Calculated properties

formula  symmetry  experiment  method  remark  result
NaCa₂BiH₂  Cmcm  -  r²SCAN  -  formation energy -0.7 eV atom⁻¹
zinc-blende AlAs  -  formation enthalpy -27.8 kcal/mol (298 K)  r²SCAN  -  formation energy -0.6 eV atom⁻¹
PbO  P4/nmm  -  a calculation of effective masses (r2SCAN on HSE06's structure, without spin-orbit coupling)  -  ⟨mh*⟩ (r²SCAN) 1.44 m₀; electron effective mass for density of states calculations 0.82 m₀; m*e along the lightest axis 0.49 m₀; largest principal value of the conduction-band effective mass tensor 0.53 m₀; energy of the next band above the CBM at the same k-point, relative to the CBM 0.00 eV; m*_DOS,h 2.92 m₀
KOCN  R3m  -  r²SCAN  -  bulk modulus K 19 GPa
CaZn₅  P6/mmm  -  r²SCAN  -  volume 17 Å³ per atom
ZnFe₇O₈  P2/c  -  r2SCAN+U  -  total magnetic moment per atom 0.2 μB/atom
CsAu₃S₂  P3̄m1  -  r2SCAN+rVV10  -  electron effective mass for density of states calculations 0.83 m₀; m*e along the lightest axis 0.35 m₀; largest principal value of the conduction-band effective mass tensor 0.43 m₀; energy of the next band above the CBM at the same k-point, relative to the CBM 0.96 eV; m*_DOS,h 1.08 m₀; lowest hole effective mass in any crystal direction 0.45 m₀
KBeBO₃  P6₃/m  -  r2SCAN+rVV10  -  static relative permittivity 5
Sc2AsCl2  P-3m1  -  r2SCAN+rVV10, for the best-conducting or the mean polarisation  -  photon energy at which the interband ε2 reaches 1 for the best-conducting or the mean polarization 1.30 eV; lowest plasmon energy (best-conducting or mean polarization) 9.38 eV
K2NbP2  Ibam  -  r2SCAN+rVV10  -  calculated energy band gap 0.4 eV
GeAsTe₃  R3̄  -  r2SCAN+rVV10  -  formation energy 0.0 eV atom⁻¹
vacancy-ordered double perovskite Cs₂PdBr₆  -  band gap 1.6 eV (indirect)  r2SCAN+rVV10  -  calculated energy band gap 0.8 eV
SrOs₂P₂  I4/mmm  -  anisotropic Eliashberg theory in PBEsol  -  Tc (aniso. Eliashberg) 0.8 K
Sc₃OsC₄  Immm  -  r²SCAN  -  minimum plasma energy over polarizations 1.94 eV; solar absorptivity of a planar surface 54 %; plasmonic figure of merit −ε′/ε″ at 633 nm 0.00; reflectance at 633 nm 46 %; light transmittance τv for a 10-nm-thick layer 31 %
rock-salt ZrN  Fm3̄m  ZrN (Fm-3m): plasma energy 8.08 eV (film, Drude-Lorentz fit to a published dielectric function)  r²SCAN  -  r2SCAN electron-phonon resistivity at 300 K in the lowest-resistivity direction 14.45 μΩ cm; ratio of the largest to the smallest principal resistivity calculated with r2SCAN 1; ρph(77 K) from Ziman's resistivity formula 1.39 μΩ cm; r2SCAN phonon-limited TCR at 300 K 0.42 % per K; Drude relaxation time at 300 K (r2SCAN) 4.3 fs; ħω_p (r²SCAN) 8.90 eV
As4S4  C2/c  formation enthalpy -134.7 kJ/mol (298.15 K, fluorine bomb calorimetry)  r2SCAN+D4  -  formation energy -0.2 eV atom⁻¹
Pb₂DySbO₆  R3  -  HSE06  4f levels left out  calculated energy band gap 4.1 eV
Na2ZnNCl  P4/mmm  -  r2SCAN+rVV10 with independent particles and HSE06's gap, at long wavelengths  -  independent-particle birefringence Δn in the long-wavelength limit 0.314; zero-frequency IPA refractive index n(0) 1.91
Zr2N  P42/mnm  -  r²SCAN  -  total magnetic moment per atom 0.0 μB/atom
Cs₃Rh₆Bi₂As₄  I4mm  -  r2SCAN, from the Fermi surface  -  average plasma frequency 3.03 eV
NaOCN  R3m  density 1.937 g/cm³ (F5_1 type)  r²SCAN  -  mass per unit volume 1.94 g/cm³; energy above the convex hull of competing phases 22 meV atom⁻¹; E_coh per atom 5.12 eV atom⁻¹
KNaAgBi  P21/c  -  r2SCAN+rVV10  -  formation energy -0.3 eV atom⁻¹
SrIrPH  P3m1  -  r2SCAN+rVV10  -  formation energy -0.8 eV atom⁻¹
CaMgSi2P4  I-4  -  r²SCAN  -  mass per unit volume 2.39 g/cm³; E_coh per atom 3.94 eV atom⁻¹